Computed values

- gallium bismuth oxide (GaBiO4) (P3_121), +3% equibiaxial strain in (0001): SevenNet-l3i5+D3(BJ) (machine-learned potential) energy relative to the unstrained structure 2.331 meV per atom, mean in-plane stress σ∥ (positive = tensile) 0.782 GPa
- copper cadmium zinc oxide (Cu2CdZnO4) (P4/mmm): AM05 formation energy from the elements -0.74 eV/atom
- lanthanum palladium arsenide (LaPd2As2) (P4/mmm): PBE (remark: without LO-TO splitting) highest optical phonon frequency at Γ 196 cm⁻¹
- potassium aluminum zirconium oxide (KAlZr2O6) (Amm2): HSE06@PBE calculated min. direct gap 5.130 eV
- Sn2Ge5Si (P3m1), strained +2.4% in shear between [0001] and [11-20]: PBE DOS within ~0.2 eV of EF 0.087 states/eV per atom
- lithium copper indium telluride (LiCuIn2Te4) (I-4), +1% equibiaxial strain in (001): PBEsol me* 0.08 m₀
- magnesium zinc oxide (Mg3ZnO4) (Pm-3m), strained +2.4% in shear between [001] and [110]: GW (G0W0 from PBE) calculated min. direct gap 5.059 eV
- KH2PO3Te (Cm), +2.4% strain along the [010] axis, no transverse cell relaxation: SCAN me* 0.63 m₀
- vanadium niobium oxide (VNbO4) (I4_1md), ferromagnetically ordered: PBEsol DOS within ~0.4 eV of EF 0.404 states/eV per atom, spin polarization near the Fermi level 80.78 %, max. atomic spin moment ms 1.593 μB
- D019 MoCo3 (P6_3/mmc): r2SCAN DOS within ~0.2 eV of EF 0.617 states/eV per atom, spin polarization near the Fermi level 21.29 %, max. atomic spin moment ms 0.844 μB
- Ga5As4Sb (Cm), -1.5% [010] uniaxial strain: PBEsol energy relative to the unstrained structure 1.794 meV per atom, tension-positive uniaxial stress -1.629 GPa
- Mg3MnO4 (Pm-3m), -1% biaxial strain in the (001) plane: rigid-ion Morse (force field) mean atomic volume 9.8 Å³ per atom
- magnesium germanide (Mg2Ge) (Fm-3m), in the unit cell of Mg2Sn: PET-MAD-S 1.6+D3(BJ) (machine-learned potential) vL (polycrystal) 4.997 km s⁻¹, vt (polycrystal) 3.314 km s⁻¹, Debye temperature (elastic) 368.5 K [expt.: unstrained Mg2Ge (Fm-3m): Debye temperature 492 K (from elastic constants measured by sound velocities at 80-300 K)]
- Mo (Im-3m): PBEsol second-order elastic constant C44 110.1 GPa, polycrystalline Poisson's ratio ν (Hill average) 0.301, vL (polycrystal) 6.611 km s⁻¹, vt (polycrystal) 3.526 km s⁻¹, Debye temperature (elastic) 472.2 K [expt.: C44 110 GPa (single crystal, 293 K, ultrasonic), Poisson's ratio 0.307, longitudinal speed of sound 6.552 km/s (cubic, 0 K), transverse speed of sound 3.4 km/s (293 K), Debye temperature 460 K (calorimetric, low-temperature specific heat)]
- indium gallium aluminum nitride (In2GaAl2N5) (R3m): PET-OMat-S (machine-learned potential) bulk elastic modulus 150 GPa
- MnCoSb2As2 (Pm), +1.8% shear strain between [010] and [001]: PBE DOS within ~0.2 eV of EF 0.444 states/eV per atom, spin polarization near the Fermi level -35.35 %, max. atomic spin moment ms 2.291 μB, energy relative to the unstrained structure 0.824 meV per atom, σ_shear 0.784 GPa